Computed values

crystal  space group  measured  method  result
Ti3AuAl2  Cmmm  -  r2SCAN  largest local spin moment inside an integration sphere 0.89 μB
Ti2Si2O7  C2/m  -  r2SCAN+U  largest local spin moment inside an integration sphere 0.73 μB
Li3CeZr2S6  C2/m  -  r2SCAN  largest local spin moment inside an integration sphere 0.94 μB
SrMnSb2  P4/nmm  SrMnSb2 (orthorhombic Pnma): ordered moment 4 μB (single crystal, for Mn, 80 K, single-crystal neutron diffraction)  r2SCAN+rVV10  largest local spin moment inside an integration sphere 4.13 μB
Y2TiZnAs2O2  P-4m2  -  r2SCAN  largest local spin moment inside an integration sphere 0.43 μB
C16H12Mn3N2O16  P-1  -  r2SCAN+rVV10  largest local spin moment inside an integration sphere 4.25 μB
Sr2FeGaO5  Cmc21  -  r2SCAN+U  largest local spin moment inside an integration sphere 3.79 μB; energy by which the best altermagnetic configuration is favored over the best non-altermagnetic one -9.2 meV per magnetic atom
LaMnF5  C2/c  -  r2SCAN+U  largest local spin moment inside an integration sphere 4.21 μB; mean spin-splitting energy over the uppermost 1 eV of the occupied bands 0.005 eV; mean spin-splitting energy over the first 1 eV of the unoccupied bands 0.002 eV; energy by which the best altermagnetic configuration is favored over the best non-altermagnetic one -0.1 meV per magnetic atom
Mn(PF6)2  P-1  -  r2SCAN+U+rVV10  largest local spin moment inside an integration sphere 4.31 μB
CrCoRh  Cmcm  -  r2SCAN  largest local spin moment inside an integration sphere 2.58 μB
MnAlF5  Cmcm  MnAlF5 (phase not stated): ordered moment 4.05 μB (for Mn, 1.2 K)  r2SCAN+U  largest local spin moment inside an integration sphere 4.19 μB; energy by which the best altermagnetic configuration is favored over the best non-altermagnetic one -1.2 meV per magnetic atom
Rb2FeCl4  I4/mmm  -  r2SCAN+U+rVV10  largest local spin moment inside an integration sphere 3.59 μB
NaYbS2  R-3m  -  r2SCAN  largest local spin moment inside an integration sphere 0.76 μB
ScCoRhIn  F-43m  -  r2SCAN  largest local spin moment inside an integration sphere 1.37 μB
La4Y15Sc  P4/mmm  -  r2SCAN  largest local spin moment inside an integration sphere 0.74 μB
CrCoP2  P21/m  -  r2SCAN  largest local spin moment inside an integration sphere 2.49 μB